DFT results

[HSE06] AgAuZnSiS4 (I-4), +2% isotropic strain within the (001) plane: V/N = 21.1 Å3/atom
[MACE-MPA-0 (machine-learned potential)] TaNbRuCo3 (R3m), +0.8% biaxial strain in the (11-20) plane: V/N = 13.6 Å3/atom
[MACE-MPA-0 (machine-learned potential)] Nb3B2 (P4/mbm), -1.2% isotropic strain within the (001) plane: V/N = 12.6 Å3/atom
[r²SCAN] Y3ScGeBiTe2 (Pm): V/N = 28.2 Å3/atom
[HSE06] Li6PO5I (F-43m), +2% isotropic strain within the (001) plane: V/N = 11.7 Å3/atom
[MACE-MPA-0 (machine-learned potential)] tetragonal yttrium niobate (I4_1/a): V/N = 13.0 Å3/atom [expt.: YNbO4 (C2/c): volume 12.36 Å³/atom (diffraction)]
[rev-vdW-DF2] Cu4Ga4Se7Te (P3m1): V/N = 23.1 Å3/atom
[r²SCAN] eta2-AlCu (C2/m): V/N = 13.7 Å3/atom [expt.: volume 14.03 Å³/atom (diffraction)]
[r2SCAN+D3(BJ)] W2S3Se (Cm), +2.4% isotropic strain within the (100) plane: V/N = 19.3 Å3/atom
[r²SCAN] CuV2Se4 (C2/m): V/N = 18.0 Å3/atom
[PBEsol] Zr4PdNi (I422): V/N = 18.6 Å3/atom
[GAM] Sc4Ru3Pd (I4/mmm): V/N = 17.2 Å3/atom
[PBEsol] Ir7Ni3 (C2/m), +0.75% isotropic strain within the (001) plane: V/N = 13.2 Å3/atom
[BLYP] Mg2RhAl3 (R-3m), at 10 GPa: V/N = 15.8 Å3/atom
[HSE06] CuAu-ordered CuInS2 (P-4m2), +0.5% uniaxial strain along [110]: V/N = 21.5 Å3/atom [expt.: unstrained CuInS2 (I-42d): volume 21.04 Å³/atom (diffraction)]
[PET-OMAD-S (machine-learned potential)] YScTl2Se4 (P2/m): V/N = 26.4 Å3/atom
[AM05] Ti4VC2N3 (R3m): V/N = 9.3 Å3/atom
[r²SCAN] Pt3Al (I4/mmm): V/N = 14.9 Å3/atom
[SCAN+rVV10] Sr2RuS4 (I4/mmm): V/N = 22.5 Å3/atom
[PBEsol] Ti2NbVO8 (P2/m), +1% isotropic strain within the (001) plane: V/N = 10.7 Å3/atom
[PET-OMat-S (machine-learned potential)] Cu7Ni (Fm-3m): V/N = 11.6 Å3/atom
[SG4] AgSbSe (Pnma), [001] axis strained uniaxially by -1.6%: V/N = 28.3 Å3/atom
[PBEsol] Y2CoIr2Pd (C2/m) (remark: not the ground state): V/N = 16.9 Å3/atom
[HSE06] sodium hexafluoroiridate(IV) (P-31m): V/N = 13.6 Å3/atom